Ga2TeSe [P-6m2], +1.2% [11-20] uniaxial strain; GW (G0W0 from r²SCAN); computed bandgap 1.21 eV [experiment: GaTe0.5Se0.5 (alloy, monoclinic, C2/m): band gap = 1.8 eV (nanostructure, photoluminescence)]
WMoPt2 [P4/mmm]; SOGGA; heat of formation -0.25 eV/atom